With rVV10, we obtain for simple cubic phosphorus a volume of 15.3 Å³/atom. Experimentally, P (Cmce) has a volume of 19.03 Å³/atom (293 K, diffraction).
Calculations on VCo5Al2 (space group R-3m) with r²SCAN (remark: doubtful) yield a volume of 11.5 Å³/atom.
With MACE-MPA-0 (machine-learned potential), we obtain for MgSiB4 (space group Pmmm) a volume of 8.9 Å³/atom.
Calculations on Hf5C4P (space group Immm) with PBEsol yield a volume of 13.3 Å³/atom.
With PBEsol, we obtain for PtCuPTe2 (space group Cmc2_1) a volume of 21.1 Å³/atom.
With PET-OMat-S (machine-learned potential), we obtain for NiRhPdGa (space group F-43m) (+1% biaxial strain in the (001) plane) a volume of 13.6 Å³/atom.
With r²SCAN, we obtain for K2HfPoO6 (space group Fm-3m) a volume of 13.8 Å³/atom.
With r²SCAN, we obtain for Si4AsN3O2 (space group P1) (P1 order with 42% unlike pairs) a volume of 13.2 Å³/atom.